First-principles data

scheelite-type CaMoO4 [I41/a], (101) surface, 9.5 Å film
functional: r2SCAN
electron affinity: 2.28 eV

monoclinic Ge₂SnF₈ [No. 12], 2D sheet, 2 monolayers
functional: rVV10
electron affinity: 4.19 eV

(010) monoclinic CsBC₂F₈ surface [No. 11], 7.5 Å thick
functional: N12
electron affinity: 1.39 eV

Cu2O [Cmcm], (110) surface, 13.1 Å film
functional: r²SCAN+rVV10
electron affinity: 4.97 eV
lab value: Cu2O (cuprite, Pn-3m): electron affinity = 3.2 eV

Ga2O3 [Pbcn], (010) surface, 5.0 Å film
functional: HSE06
electron affinity: 4.63 eV
lab value: Ga2O3 (β): electron affinity = 4 eV (bulk)

lapieite (CuNiSbS₃), (001) facet, 12.1 Å thick
functional: r2SCAN
electron affinity: 4.56 eV

(100) monoclinic MnBiS₂Br surface [No. 12], 18.7 Å thick
functional: HISS
remark: not the ground state
electron affinity: 3.74 eV

(101̄0) trigonal CaSn₂Te₃ surface [No. 164], 11.6 Å thick
functional: r2SCAN
electron affinity: 4.12 eV

Mo3S2Se4, As substituting for S (site 2 of 2) in a sheet, 16.7% As
functional: PBEsol
remark: doubtful
electron affinity: 5.23 eV

(100) tetragonal SnGeSi₄ surface [No. 119], 8.0 Å thick hydrogen-passivated film
functional: PBEsol
electron affinity: 3.63 eV

(110) alpha-dirubidium telluride surface, 9.4 Å thick
functional: WC
electron affinity: 0.90 eV
lab value: Rb2Te (phase not stated): electron affinity = 0.5 eV

ordered ScOCl₀.₅Br₀.₅, Te_Br center in a sheet, on 1 of 4 sublattice sites
functional: HSE06
remark: doubtful
electron affinity: 5.70 eV

(010) monoclinic Tl₂Cu₂HfS₄ surface [No. 12], 7.4 Å thick
functional: PBEsol
electron affinity: 3.66 eV

(001) orthorhombic Ba₃SiO surface [No. 62], 3.7 Å thick
functional: HSE06
electron affinity: 1.89 eV

(001) orthorhombic K₂Ag₂GeS₄ surface [No. 70], 10.4 Å thick
functional: HSE06
electron affinity: 2.37 eV

(010) monoclinic ordered In₀.₂Ga₀.₄Al₀.₄P surface [No. 8], 3.9 Å thick
functional: PBEsol
electron affinity: 3.81 eV

(101̄0) hexagonal BaTlSb surface [No. 186], 4.2 Å thick
functional: PBEsol
electron affinity: 3.11 eV

SbS2 [C2/m], sheet, 4 layers
functional: r²SCAN+D4
electron affinity: 3.64 eV

(010) monoclinic AlBN₂ surface [No. 7], 5.6 Å thick
functional: PBEsol
electron affinity: 2.46 eV

Ca2ZrSnS6 [P21/c], (010) surface, 14.0 Å film
functional: PBEsol
electron affinity: 5.17 eV

RbBS2, (11-20) film, about 8 Å thick, with Na for the outermost Rb
functional: r2SCAN
electron affinity: 1.99 eV

(010) monoclinic ordered In₀.₂Ga₀.₈As surface [No. 8], 6.1 Å thick
functional: r²SCAN+D3(BJ)
electron affinity: 4.65 eV

CaSnO3 [R-3], (11-20) surface, 8.3 Å film
functional: r²SCAN+rVV10
electron affinity: 3.86 eV

(001) orthorhombic Ca₂PN₃ surface [No. 64], 16.8 Å thick
functional: PBEsol
electron affinity: 1.56 eV